Computed values

Crystal; Space group; System; Functional; Remark; Result; lab value
tetragonal SrFeAlSe4; P4/nbm; 1 GPa; DFT (PBEsol); -; "a 7.602 Å; cell parameter along the c axis 6.012 Å; crystal density 4.649 g/cm³; average nearest-neighbour interatomic distance 2.502 Å; shortest Al–neighbor distance in the first coordination shell 2.403 Å; d_max from Al to its first coordination shell 2.403 Å"; -
orthorhombic TiNb6Au; Amm2; -; PET-MAD-S 1.6 (machine-learned potential); -; average volume per atom 18 A^3/atom; -
orthorhombic SnGeSi8; Imm2; +2% axial strain in the [001] direction; PBE0; -; calculated minimum direct energy gap 1.609 eV; -
tetragonal Sc5InN6; P4/mmm; -; DFT (r2SCAN); -; CBM effective mass 0.27 mₑ; -
NO2; P-1; -; DFT-LDA; -; calculated E_g 2.6 eV; -
orthorhombic Pd2Cu7Sn3; Imm2; -; DFT-LDA; doubtful: it includes the strain energy of another functional's geometry; heat of formation -0.1 eV atom⁻¹; -
orthorhombic NiRu2Cu5; Pmmm; -; DFT-LDA; doubtful: it includes the strain energy of another functional's geometry; heat of formation 0.2 eV atom⁻¹; -
Heusler Ni2CuSn; -; +3% axial strain in the [110] direction; HSE03; -; calculated E_g 0.0 eV; -
orthorhombic Pd5Al; Cmmm; -; hybrid DFT (HSE06); -; calculated E_g 0.0 eV; -
orthorhombic Fr3RbCu4; Pmmm; with the lattice vectors of Fr3RbAu4; hybrid DFT (HSE06); -; calculated E_g 0.0 eV; -
Ru2Ge3; C2/c; -; DFT (PBEsol); doubtful: it relaxed to a cell whose proportions differ from the given one's by over 8%; calculated minimum direct energy gap 0.253 eV; Ru2Ge3 (tetragonal (high-temperature), P-4c2): band gap = 0.34 eV (high-temperature phase, from resistivity, resistivity vs temperature)
trigonal Ti6O; P-31c; -1% (0001) biaxial strain; GFN1-xTB (tight binding); -; average volume per atom 16 A^3/atom; unstrained Ti6O (P-31c): volume = 15.49 Å³/atom (diffraction)
orthorhombic PtB; Cmcm; -; MN15-L; -; "average DOS within approximately ±0.2 eV of the Fermi level 0.328 states/eV per atom; mean magnitude of the group velocity on the Fermi surface 6.148 10⁵ m/s"; -
tetragonal Ti2CoNi; I4/mmm; -; PET-OMat-S (machine-learned potential); -; lowest optical phonon frequency at Γ (imaginary shown as negative) 82.23 cm-1; -
tetragonal ZrNiAuSi2; I-4m2; -; DFT (PBEsol); -; compression modulus 172 GPa; -
hexagonal HfAuGa; P-62m; -; DFT (PBEsol); -; compression modulus 143 GPa; -
trigonal Si5Ge6C; P3m1; +0.75% axial strain in the [0001] direction; SOGGA11-X; doubtful; calculated E_g 0.9 eV; -
stannite-type Cu2CoGeSe4; -; -; SOGGA; not the ground state; heat of formation -0.1 eV atom⁻¹; -
trigonal NbMoN2; P-3m1; -; DFT-LDA; -; "average DOS within approximately ±0.2 eV of the Fermi level 0.400 states/eV per atom; mean magnitude of the group velocity on the Fermi surface 5.971 10⁵ m/s"; -
cubic AuRh7; Fm-3m; -; BLYP; -; average DOS within approximately ±0.2 eV of the Fermi level 1.935 states/eV per atom; -
Cu4ZnCdSn2S8; C2; -2% biaxial strain in the (001) plane; DFT (PBEsol); -; average volume per atom 20 A^3/atom; -
Ti4WC2N3; R3m; -; DFT (PBEsol); -; average DOS within approximately ±0.2 eV of the Fermi level 0.406 states/eV per atom; -
trigonal RhNiCuIn2; P3m1; 3 GPa; DFT (r2SCAN); -; calculated E_g 0.0 eV; -
hexagonal NbNi3; P63/mmc; -; DFT (PBEsol); -; average volume per atom 12 A^3/atom; NbNi3 (Pmmn): volume = 12.32 Å³/atom (diffraction)
triclinic C26H8Cl2F14N2O4; P-1; -; DFT-LDA; -; calculated E_g 1.7 eV; -
tetragonal Tl2TeO2F4; I4/m; -; hybrid DFT (HSE06); -; "calculated minimum direct energy gap 4.337 eV; elastic stiffness constant C11 20.98 GPa; elastic stiffness constant C12 13.89 GPa; elastic stiffness constant C13 13.62 GPa; elastic stiffness constant C33 31.07 GPa; elastic stiffness constant C44 -25.82 GPa"; -
tetragonal InGa2Al2P5; I-4m2; -; DFT (PBEsol); -; heat of formation -0.4 eV atom⁻¹; -
monoclinic WSn2S4Se2; C2/m; -; r2SCAN+rVV10; -; average W-site bond length (6 nearest neighbors) 2.476 Å; -
rhombohedral YLuO3; R-3c; -; SCAN; -; orientationally averaged effective hole mass (harmonic average) 0.893 mₑ; -
Nb4Pd3PtSi8; I-42m; -; DFT (r2SCAN); -; heat of formation -0.5 eV atom⁻¹; -
tetradymite-type Sb2SeTe2; -; -; SCAN+rVV10; -; average volume per atom 31 A^3/atom; volume = 30.32 Å³/atom (302 K, diffraction)
tetragonal NiIn4Ag; P4/mmm; +0.5% (001) biaxial strain; DFT-LDA; -; average DOS within approximately ±0.2 eV of the Fermi level 0.416 states/eV per atom; -